When wurtzite AlN (space group P6₃mc, No. 186) (-2% uniaxial deformation along [0001]) is calculated with DFT (PBE), the electron effective mass is 0.30 electron masses. When HfO₄Zr (space group P2₁, No. 4) is calculated with DFT (PBEsol), the electron effective mass is 1.39 electron masses. When B2 RuZr (space group Pm-3m, No. 221) ((001) biaxial strain, ε = +2.4%) is calculated with DFT (PBEsol) (remark: without LO-TO splitting), the highest zone-center phonon is 175 cm⁻¹. When antiperovskite Ca₃OSn (shear strain of +6.75% between the [001] and [110] directions) is calculated with DFT (r2SCAN), the mean distance to the nearest neighbour is 2.598 Å, the shortest distance from Ca to its first shell of neighbours is 2.414 Å and the longest distance from Ca to its first shell of neighbours is 2.415 Å. We ran DFT (r2SCAN) on O₄SiTi (space group P2₁, No. 4) (remark: doubtful: it includes the strain energy of another functional's geometry) and found that its formation energy is -3.1 eV per atom. When 10H-SZn ((0001) biaxial strain, ε = +0.8%) is calculated with HSE06@PBE, the calculated band gap is 3.2 eV. In experiments on unstrained SZn (β, F-43m), the band gap is 3.54 eV (300 K). We ran MACE-MPA-0 (machine-learned potential) on HfO₉Pb₃Ti₂ (space group Pm, No. 6) and found that its volume is 14 Å³ per atom. We ran DFT (LDA) on Ga₆N₅P (space group P-6m2, No. 187) (remark: doubtful: the gap is so narrow that the bands may be inverted) and found that its electron effective mass is 0.15 electron masses. When AlGa₂InO₆ (space group R3, No. 146) (under biaxial strain of -1.5% in the (0001) plane, other dimensions fixed) is calculated with MACE-MPA-0+D3(BJ) (machine-learned potential), the energy relative to the unstrained cell is 7.654 meV/atom and the mean in-plane stress, positive in tension is -8.350 GPa. We ran DFT (r2SCAN) on a two-dimensional crystal of Bi₂Te₃ and found that its hole mass (harmonic mean over directions) is 0.557 m_e. We ran GW (G₀W₀@PBE) on rhombohedral BaO₃Ti ((0001) biaxial strain, ε = +3%) and found that its calculated smallest direct gap is 5.047 eV. In experiments on unstrained BaO3Ti (tetragonal, P4mm), the smallest direct gap is 3.13 eV (single crystal, 298 K, from k^2 extrapolation, optical absorption edge). We ran DFT (PBEsol) on beta′-AuZn (under 15 GPa) and found that its lattice constant a is 3.043 Å, its density is 15.45 g/cm³, its mean distance to the nearest neighbour is 2.636 Å, its shortest distance from Au to its first shell of neighbours is 2.636 Å, its longest distance from Au to its first shell of neighbours is 2.636 Å and its change in volume is -8.025 %. When AuZn (β' cP2, Pm-3m) at ambient pressure is measured, a = 3.15 Å. We ran LAK on Li₂NbO₆Os (space group R3, No. 146) (remark: doubtful: it includes the strain energy of another functional's geometry) and found that its formation energy is -2.1 eV per atom. When Ge₂I₃S₂Sb (space group Cmcm, No. 63) (under 1 GPa) is calculated with rev-vdW-DF2, the volume is 27 Å³ per atom. When InGaAs2 (space group P-4m2) (on the lattice of InGaSb2) is calculated with B3LYP (remark: doubtful: the run may have ended in a false, metastable or unconverged electronic or spin state), the calculated band gap is 0.4 eV. Experiment gives unstrained Ga0.5In0.5As (alloy, F-43m) a band gap of 0.81 eV. We ran PBE0@PBE on a two-dimensional crystal of Ga₅InTe₆ (in-plane ε_xx = ε_yy = +2.4%) and found that its ionization energy is 5.9 eV. We ran DFT (LDA) on zinc-blende GeSi (space group F-43m, No. 216) (under 6 GPa) (remark: without LO-TO splitting) and found that its highest zone-center phonon is 438 cm⁻¹. In experiments on Si0.5Ge0.5 (diamond-type random alloy, Fd-3m), the highest zone-centre phonon is 490 cm⁻¹ (film, 300 K, Raman scattering). When GeO₆Si₂ (space group C2, No. 5) (+1% uniaxial deformation along [100]) is calculated with rigid-ion Morse (force field), the volume is 14 Å³ per atom. We ran SevenNet-0 (machine-learned potential) on S₃SeSn₂ (space group Ima2, No. 46) and found that its volume is 25 Å³ per atom. When h-BN (space group P63/mmc) is calculated with HSEsol, the calculated smallest direct gap is 4.810 eV. In experiments on BN (hexagonal (layered), P63/mmc), the smallest direct gap is 6.42 eV (film, 300 K, photocurrent excitation spectroscopy). When Cd₂Y (space group P6/mmm, No. 191) ((11-20) biaxial strain, ε = +3%) is calculated with PW91, the density of states within about 0.2 eV of the Fermi level is 0.781 states/eV per atom and the mean Fermi velocity is 4.952 10⁵ m/s. We ran DFT (r2SCAN) on LaNaO₆Sn₂ (space group P4/mmm, No. 123) and found that its electron effective mass is 0.25 electron masses. When MoS₂Te₂W (space group P-6m2, No. 187) is calculated with DFT (LDA), the volume is 20 Å³ per atom. When GdYbAl2O6 (space group P-3m1) (at 2.5 GPa) is calculated with DFT (PBEsol) (remark: 4f moments left out), the magnetic moment is 0.7 μB per atom. We ran DFT (PBEsol) on MnFe2Al (space group I4/mmm) (at 12 GPa) and found that its volume is 10 Å³ per atom. When GeSi5N8 (space group Pm) is calculated with DFT (r2SCAN), the shortest distance from N to its first shell of neighbours is 1.712 Å and the longest distance from N to its first shell of neighbours is 1.830 Å. When LaO₇ScSi₂ (space group C2, No. 5) ((001) biaxial strain, ε = -1%) is calculated with DFT (PBE), the lattice constant a is 6.902 Å, the lattice constant b is 8.805 Å, the lattice constant c is 4.768 Å, the density is 4.099 g/cm³, the mean distance to the nearest neighbour is 1.745 Å and the shortest distance from Sc to its first shell of neighbours is 2.079 Å. We ran PBE0 on In2GaAl2As5 (space group R3m) (-3% biaxial strain in the (11-20) plane) and found that its calculated band gap is 1.6 eV. When GeO₄Si (space group P2₁/c, No. 14) is calculated with DFT (PBEsol), the calculated band gap is 2.6 eV. We ran AM05 on BaP₂Ru₂ (space group I4/mmm, No. 139) and found that its volume is 19 Å³ per atom. When B₂CoFe (space group P2₁/m, No. 11) (shear strain of +3.6% between the [100] and [010] directions) is calculated with MACE-MPA-0 (machine-learned potential), the energy relative to the unstrained cell is 6.905 meV/atom and the shear stress is 7.909 GPa. We ran DFT (PBEsol) on AlAs₃Ga₂ (space group I-4m2, No. 119) (in the unit cell of Ga₂AlP₃) and found that its mean distance to the nearest neighbour is 2.359 Å and its mean distance from the As site to its 4 nearest neighbours is 2.360 Å.